1. orthorhombic CaCo5Ni5Ta in No. 35: DFT (PBE) calculated bandgap 0.00 eV
2. orthorhombic Fe4Ni in No. 69, (001) in-plane biaxial strain of +2%, no out-of-plane cell relaxation: DFT (PBEsol) net spin moment 2.01 μB per atom [measured: unstrained Fe0.8Ni0.2 (alloy): saturation moment per atom = 2.22 μB]
3. tetragonal AgCl6Cs2Y in No. 123, P4/mmm configuration, 33% heteroatomic pairs: DFT (PBEsol) relative energy vs. Fm-3m ordering 47.93 meV atom⁻¹
4. Mg2ZrSnO6 in Fm-3m: DFT-LDA formation enthalpy -2.36 eV atom⁻¹
5. diamond (C), biaxial ε_∥ = -1%, (001) plane: DFT (PBE) direction-averaged hole mass m_h (harmonic mean) 0.341 m_e, total energy per atom referenced to zero strain 4.496 meV atom⁻¹, mean biaxial stress (tension positive) -11.91 GPa [measured: C (diamond, Fd-3m): hole mass = 1.1 m_e (single crystal, 1e+16 carriers per cm³, 300 K, type IIb, p-type, optical)]
6. BiGeSbTe4, two-dimensional structure, biaxial in-plane strain ε = +1.2%: DFT (PBE) average distance from each atom to its closest neighbor 3.006 angstrom, distance between the outermost atomic planes 11.15 angstrom, smallest first-neighbour distance of germanium 2.854 angstrom, distance from Ge to its farthest first-shell neighbor 2.870 angstrom
7. tetragonal Ag4CdLa2Tl in No. 123: DFT (PBE) lowest q = 0 optical phonon frequency ν_opt (minus sign if imaginary) -30.73 cm^-1
8. monoclinic AsGa4In2P5 in No. 8: PET-OMAD-S+D3(BJ) (machine-learned potential) θ_D from elastic constants 331.3 K
9. monoclinic C6Nb2SrTa in No. 8, biaxial ε_∥ = -3.6%, (010) plane: PET-MAD-S 1.6 (machine-learned potential) V/N 12.1 A^3/atom
10. Al4Sb3P in P-43m: DFT (PBEsol) crystal density 3.897 g/cm^3, average distance from each atom to its closest neighbor 2.518 angstrom, unit-cell edge length a 5.989 angstrom, mean Al-site bond distance (CN = 4) 2.596 angstrom
11. tetragonal LaC2 in I4/mmm: MACE-MPA-0 (machine-learned potential) (remark: without LO-TO splitting) ω_max(Γ) 1670 cm^-1
12. hexagonal AgCo4Rh in No. 174, biaxial ε_∥ = +4.5%, (10-10) plane: DFT (PBEsol) net spin moment 1.34 μB per atom
13. rhombohedral Ag2Cl6Re in No. 148: rev-vdW-DF2 V/N 22.8 A^3/atom [measured: volume = 23.19 Å³/atom (293 K, diffraction)]
14. rhombohedral CMgSeSn in No. 160, uniaxial strain ε = -1.6% along [11-20]: DFT (PBEsol) unit-cell edge length a 3.853 angstrom, length of lattice vector c 20.27 angstrom, crystal density 4.526 g/cm^3, average distance from each atom to its closest neighbor 2.244 angstrom, smallest first-neighbour distance of tin 2.016 angstrom, distance from Sn to its farthest first-shell neighbor 2.016 angstrom
15. rhombohedral InNPTl in No. 160, under an applied pressure of 3 GPa: r2SCAN+SOC DOS at E_F 0.154 states/eV per atom
16. Hf2ZrSnO8 in Pmm2: GW (G0W0@PBE) calculated bandgap 3.89 eV